Calculated properties

Q: What does PBE0 give for chalcopyrite ZnGeP2 (remark: without LO-TO splitting)?
A: The maximum zone-center phonon frequency (no LO-TO splitting) is 406 cm⁻¹.
Experiment gives ZnGeP2 (I-42d) a highest zone-centre phonon of 399 cm⁻¹ (optical phonon spectroscopy).

Task: estimate the DFT-PBEsol result for zinc-blende SiC (remark: without LO-TO splitting).
Answer: maximum zone-center phonon frequency (no LO-TO splitting) 787 cm⁻¹
Experiment gives it a highest zone-centre phonon of 797.5 cm⁻¹ (3C (zinc blende), 292 K, FTIR reflectance).